Calculated properties

Task: estimate the TASK result for NaMnBi (space group P4/nmm, tetragonal) (+0.75% (110) biaxial strain).
Answer: magnetic moment per atom 0.00 Bohr magnetons per atom

Task: estimate the RPBE result for cubic CoZrF6 (space group Fm-3m) (remark: not the ground state).
Answer: magnetic moment per atom 0.38 Bohr magnetons per atom

Q: What does GGA-PBEsol give for Hf2SiRuN4 (space group Pmmm, orthorhombic)?
A: The magnetic moment per atom is 0.05 Bohr magnetons per atom.

Q: What does GGA-PBE give for NiNb2O6 (space group P42/mnm, tetragonal)?
A: The magnetic moment per atom is 0.22 Bohr magnetons per atom.

Q: What does GGA-PBEsol give for Fe2CoNi (space group P4/mmm, tetragonal)?
A: The magnetic moment per atom is 1.73 Bohr magnetons per atom.

Q: What does GGA-PBE give for Fe2AgCo (space group Cmmm, orthorhombic) (cell parameters taken from Fe2RhCo)?
A: The magnetic moment per atom is 1.75 Bohr magnetons per atom.

Q: What does GGA-PBE give for Co6PbSb (space group P4/mmm, tetragonal)?
A: The magnetic moment per atom is 0.70 Bohr magnetons per atom.

Task: estimate the GGA-PBE result for NaCrTeS4 (space group P2/m, monoclinic) (-4.5% uniaxial deformation along [010]).
Answer: magnetic moment per atom 0.43 Bohr magnetons per atom

Q: What does r²SCAN give for Ba2CoNiTe4 (space group P4mm)?
A: The magnetic moment per atom is 0.26 Bohr magnetons per atom.

Q: What does PBE+U give for NaMnF4 (space group P21/c, monoclinic)?
A: The magnetic moment per atom is 0.67 Bohr magnetons per atom.

Experimentally, Fe2O3 (α (hematite), R-3c) has a saturation moment per atom of 0.002 μB (in a saturating field, along perpendicular to [111], weak ferromagnetic moment of canted antiferromagnet).
Task: estimate the LAK result for α-Fe2O3 (space group R-3c) (spins alternating (10-10) planes).
Answer: magnetic moment per atom 0.00 Bohr magnetons per atom

Task: estimate the LAK result for FePt2Ni (space group P3m1).
Answer: magnetic moment per atom 1.09 Bohr magnetons per atom

Q: What does DFT-LDA give for RhNiCu (space group I4mm, tetragonal)?
A: The magnetic moment per atom is 0.00 Bohr magnetons per atom.

Task: estimate the GGA-PBEsol result for Fe3PtNi8 (space group Pmmm, orthorhombic) (+1.5% (001) biaxial strain).
Answer: magnetic moment per atom 1.15 Bohr magnetons per atom

Q: What does GGA-PBEsol give for TiVO4 (space group P-421m) (-3% uniaxial strain along [001], other dimensions held)?
A: The magnetic moment per atom is 0.17 Bohr magnetons per atom.

Q: What does DFT-LDA give for Mn2IrCo (space group C2/m, monoclinic) (external pressure of 2.5 GPa) (remark: not the ground state)?
A: The magnetic moment per atom is 0.00 Bohr magnetons per atom.

When unstrained BaRuO3 (3C cubic perovskite, Pm-3m) is measured, the saturation moment per atom is 0.16 μB.
Task: estimate the GGA-PBEsol result for cubic perovskite BaRuO3 (space group Pm-3m, cubic) (cell parameters taken from SrRuO3).
Answer: magnetic moment per atom 0.20 Bohr magnetons per atom

Task: estimate the DFT-LDA result for a 2D slab of CrNbS4 (remark: not the ground state).
Answer: magnetic moment per atom 0.34 Bohr magnetons per atom

In experiments on VCo2Al (Fm-3m), the saturation moment per atom is 0.412 μB (L2_1/B2, partial B2 disorder).
Q: What does r²SCAN give for VCo2Al (space group Fm-3m)?
A: The magnetic moment per atom is 0.50 Bohr magnetons per atom.

Experiment gives unstrained CrTe (P63/mmc) a saturation moment per atom of 1.25 μB.
Task: estimate the SCAN result for NiAs-type CrTe (space group P63/mmc, hexagonal) (+1% uniaxial deformation along [11-20]).
Answer: magnetic moment per atom 2.00 Bohr magnetons per atom

Q: What does GGA-PBE give for Hf3CrCo5Ni3 (space group R3m)?
A: The magnetic moment per atom is 0.49 Bohr magnetons per atom.

Q: What does PBE+U give for ScFeO3 (space group Cc)?
A: The magnetic moment per atom is 0.00 Bohr magnetons per atom.

Task: estimate the GGA-PBE result for Mn2NH (space group R-3m).
Answer: magnetic moment per atom 0.92 Bohr magnetons per atom

Q: What does GGA-PBE give for Mn2Rh3Ga2As (space group Pbam, orthorhombic)?
A: The magnetic moment per atom is 0.78 Bohr magnetons per atom.